Computed values

tungsten triselenide in P-1, No. 2 | PET-OMAD-S (machine-learned potential) (remark: without LO-TO splitting) | ω$_{max}$(Γ) 285 cm^-1
Fe2NF in R3m | PBEsol | magnetic moment per atom 0.78 μB per atom
ZrTa$_5$C$_6$ in C2/m, No. 12 | r2SCAN | DOS within ~0.4 eV of E$_F$ 0.291 states/eV per atom
HfZrAlN$_3$ in P3m1, No. 156 | PET-OMat-S (machine-learned potential) | enthalpy of formation -1.52 eV/atom
NiClI, nanosheet, in-plane strain: -0.5%, biaxial | LDA+U (remark: doubtful) | ionisation energy 6.14 eV
C in R-3m, +1% uniaxial strain along [11-20] | rVV10 (remark: without LO-TO splitting) | ω$_{max}$(Γ) 1546 cm^-1; vs experiment: unstrained C (diamond, Fd-3m): highest zone-centre phonon 1332 cm⁻¹ (single crystal, T2g, Raman)
TiSn3S3Se5 in P3m1, +0.5% biaxial strain in the (0001) plane | PBE+D3(BJ) | lattice parameter a 3.725 Å | lattice constant c 23.48 Å | volumetric mass density 5.267 g/cm³ | average nearest-neighbor distance 2.622 Å | minimum first-shell distance around Sn 2.603 Å | distance from Sn to its farthest first-shell neighbor 2.698 Å
NaNbN2 in R-3m | PBE | mean atomic volume 12.1 Å^3/atom
LaYAl$_2$O$_6$ in I-42m, No. 121 | PBEsol | harmonic average of the effective mass of holes over crystal directions 1.060 m_e
InGa$_2$N$_3$ in I-4m2, No. 119, ε_[001] = -1%, uniaxial | PBEsol | harmonic average of the effective mass of holes over crystal directions 0.217 m_e | elastic strain energy 0.547 meV/atom | uniaxial stress (tension positive) -1.311 GPa
fcc copper | r2SCAN | density of states at the Fermi energy 0.286 states/eV per atom | avg. Fermi velocity v$_F$ 11.53 10⁵ m/s
lanthanum yttrium oxide in P3m1, No. 156 | PET-OMAD-S+D3(BJ) (machine-learned potential) (remark: without LO-TO splitting) | ω$_{max}$(Γ) 465 cm^-1
YLuZr$_2$O$_7$ in Imma, No. 74 | MACE-MPA-0 (machine-learned potential) (remark: without LO-TO splitting) | ω$_{max}$(Γ) 756 cm^-1
ordered Mg$_{0.75}$Zn$_{0.25}$O in Cmmm, No. 65, ε_[010] = -2.4%, uniaxial | PBEsol | mean atomic volume 9.5 Å^3/atom
KLaTi2O6 in P4/mmm, +1% biaxial strain in the (001) plane | LDA (remark: doubtful) | harmonic average of the effective mass of holes over crystal directions 1.165 m_e
PdNi3 in Fm-3m, at 12 GPa | MEAM (force field) | mean atomic volume 11.4 Å^3/atom
In3Ga2BN6 in P3m1, at 2.5 GPa | HSE06@PBE | theoretical energy band gap 1.19 eV
Cs6OCl4 in R-3c, +1% uniaxial strain along [0001] | PBEsol | average electron effective mass 0.39 m_e
gold in Fm-3m, No. 225 | LAK | mean atomic volume 19.2 Å^3/atom; vs experiment: volume 16.88 Å³/atom (293 K, diffraction)
ordered ZnS$_{0.5}$Se$_{0.5}$ in P-4m2, No. 115, (001)-plane biaxial strain: -1% | PBE | strain perpendicular to the (001) plane 1.155 %
ordered MgS$_{0.8}$Se$_{0.2}$ in I-4m2, No. 119 | RPBE | theoretical smallest direct gap 2.962 eV
MnNbBr6 in P-31m | r2SCAN+rVV10 (remark: doubtful: it includes the strain energy of another functional's geometry) | enthalpy of formation -1.30 eV/atom
ordered Sn$_{0.5}$Ge$_{0.5}$ in Fmmm, No. 69 | r2SCAN | mean atomic volume 23.4 Å^3/atom
ordered Ge$_{0.25}$Si$_{0.75}$ in P2$_1$/m, No. 11 | GFN1-xTB (tight binding) (remark: doubtful: the gap is so narrow that the bands may be crossed or inverted) | theoretical smallest direct gap 0.079 eV